At the DFT-PBEsol level, B2 VFe (-1.5% biaxial strain in the (001) plane) shows a density of 7.824 g/cm³, a mean distance to the nearest neighbour of 2.452 Å, a shortest distance from Fe to its first shell of neighbours of 2.452 Å, a longest distance from Fe to its first shell of neighbours of 2.452 Å and a strain normal to the (001) plane of 2.161 %.
According to PET-MAD-S 1.6 (machine-learned potential), In2Ga2P3F3 (space group R3) has an elastic constant C11 of 98.84 GPa, an elastic constant C12 of 44.96 GPa, an elastic constant C13 of 19.55 GPa, an elastic constant C33 of 52.52 GPa and an elastic constant C44 of -1.06 GPa.
According to TPSS, Al4SbAs3 (space group P-43m) has an energy of formation of -0.4 eV/atom.
At the MACE-MPA-0 (machine-learned potential) level, C16 Zr2Ni (space group I4/mcm) (-1.6% biaxial strain in the (001) plane) shows a volume of 18 Å³/atom. As measured, unstrained Zr2Ni (I4/mcm) has a volume of 18.47 Å³/atom (diffraction).